DFT results

- Al4InIr5 (P4/mmm), (110) slab, t_film = 8.4 Å: PBEsol surface energy 2.2 J/m²
- Hf4Ir3Cu (Pmm2), Ni substituting for Cu, 1 in 4: PET-OMat-S (machine-learned potential) substitution energy -0.6 eV
- MgB2S4 (I4/m): MACE-MPA-0 (machine-learned potential) lowest optical-branch frequency at the BZ center (negative for an imaginary mode) 82.28 cm⁻¹
- V (Pm-3n), (001) slab, t_film = 8.9 Å: LDA work function 4.5 eV; vs measured: V (Im-3m): work function 4.3 eV
- CoRh (P4mm), (110) slab, t_film = 7.4 Å: PBEsol electronic density of states near the Fermi level (within about 0.2 eV) 1.661 states/eV per atom, spin polarization near the Fermi level -18.91 %, largest on-site spin moment 1.898 μ_B
- Mg3La2Pd2 (C2/m), (100) surface, 9.6 Å film: r2SCAN work function 2.9 eV
- Co2NiCu5 (Pmm2): r2SCAN electronic density of states near the Fermi level (within about 0.4 eV) 0.618 states/eV per atom, spin polarization near the Fermi level -35.54 %, largest on-site spin moment 1.919 μ_B
- In3NPSb (Cm): PET-OMAD-S (machine-learned potential) K0 61 GPa
- PtRh4 (I4/m): PET-OMat-S (machine-learned potential) lowest optical-branch frequency at the BZ center (negative for an imaginary mode) 143.1 cm⁻¹
- SnCu5As (P4/mmm), Pb atom occupying an As lattice site (PbAs), site fraction 1/4: MACE-MPA-0 (machine-learned potential) substitution energy 1.0 eV
- Y2Cu2Ga (C2/m): r2SCAN cell parameter a 6.872 Å, b-axis length 8.574 Å, unit-cell edge length c 4.183 Å
- rock-salt USb, (110) slab, t_film = 8.6 Å: PBEsol+SOC electronic density of states near the Fermi level (within about 0.2 eV) 3.100 states/eV per atom, largest on-site spin moment 2.312 μ_B, magnitude of the largest atomic orbital magnetic moment 3.395 μ_B